Calculated properties

Co9 Cu1 (Amm2, #38)
functional: MACE-MPA-0 (machine-learned potential)
ΔHf: 0.04 eV/atom

InGa5Se4S2 (Cm), sheet, 1 layer
functional: PBE+D3(BJ)
ΔHf: -0.54 eV/atom

Hf1 Nb1 Si8 W4 Zr2 (Pm, #6)
functional: r²SCAN
ΔHf: -0.36 eV/atom

Ga2PSb (R3m)
functional: SevenNet-0 (machine-learned potential)
ΔHf: -0.22 eV/atom

ordered Zn₂Sn₀.₅Si₀.₅O₄ (F-43m, #216)
functional: MACE-MPA-0+D3(BJ) (machine-learned potential)
ΔHf: -1.85 eV/atom

demicheleite-(I) (BiSI)
functional: MACE-MPA-0 (machine-learned potential)
ΔHf: -0.50 eV/atom
measured: formation enthalpy = -121.7 kJ/mol (powder, 298 K, EMF of concentration cells)

ordered Sn₀.₃Ge₀.₄Si₀.₃ (Cm, #8)
functional: LAK
remark: doubtful: it includes the strain energy of another functional's geometry
ΔHf: 0.12 eV/atom

zinc-blende Si₀.₅Ge₀.₅ (F-43m, #216)
functional: PET-OMat-S (machine-learned potential)
ΔHf: 0.03 eV/atom

Al6 Ga2 N1 P7 (Cm, #8)
functional: GGA-PBEsol
remark: doubtful: it includes the strain energy of another functional's geometry
ΔHf: -0.55 eV/atom

Al2 C1 N1 Ti4 (P-3m1, #164)
functional: r²SCAN
remark: doubtful: it includes the strain energy of another functional's geometry
ΔHf: -1.06 eV/atom

Sb4S3SeTe2 (Pm), sheet, 1 layer
functional: r²SCAN+D4
remark: doubtful: it includes the strain energy of another functional's geometry
ΔHf: -0.17 eV/atom

C2 Ir1 Y1 (Amm2, #38)
functional: r²SCAN
remark: doubtful: it includes the strain energy of another functional's geometry
ΔHf: -0.45 eV/atom

Zn2GaAl3O8 (R-3m)
functional: GGA-PBE
ΔHf: -2.41 eV/atom

In5GaAsN5 (Cm)
functional: MACE-MPA-0 (machine-learned potential)
ΔHf: 0.03 eV/atom

ordered Mg₀.₃₇₅Cd₀.₆₂₅S (Pm, #6)
functional: r²SCAN
remark: doubtful: it includes the strain energy of another functional's geometry
ΔHf: -1.10 eV/atom

Ga1 Ge1 In8 La6 (I4/m, #87)
functional: PET-OMAD-S (machine-learned potential)
ΔHf: -0.57 eV/atom

Lu1 Sc7 Te1 (P-6, #174)
functional: GGA-PBE
ΔHf: -0.27 eV/atom

In1 Sc1 Te3 (Cm, #8)
functional: SevenNet-l3i5+D3(BJ) (machine-learned potential)
ΔHf: -0.72 eV/atom

Te1 Zn1
functional: GGA-PBEsol
remark: doubtful: it includes the strain energy of another functional's geometry
ΔHf: -0.39 eV/atom
measured: formation enthalpy = -120 kJ/mol (zincblende (B3), 298 K)

Br4 La1 Nd1 (C2/m, #12)
functional: PBE+D3(BJ)
ΔHf: -2.08 eV/atom

La1 Te3 (Cmcm, #63)
functional: PBE+D3(BJ)
ΔHf: -1.11 eV/atom

ordered Cd₀.₅Zn₁.₅SO (Amm2, #38)
functional: SevenNet-l3i5 (machine-learned potential)
ΔHf: -0.98 eV/atom

Cs6OBr4 (R-3c)
functional: r²SCAN
ΔHf: -1.87 eV/atom

Al5 Co1 Ni1 (Cm, #8)
functional: MACE-MPA-0 (machine-learned potential)
ΔHf: -0.23 eV/atom